Q: What does r²SCAN give for calcium oxide?
A: The atomic volume is 13.8 Å³ per atom.
As measured, it has a volume of 13.94 Å³/atom (298 K, diffraction).

Task: estimate the r²SCAN result for Cu2SiS3 in Cmc21, no. 36 (+1% uniaxial strain along [100]).
Answer: εs 9.6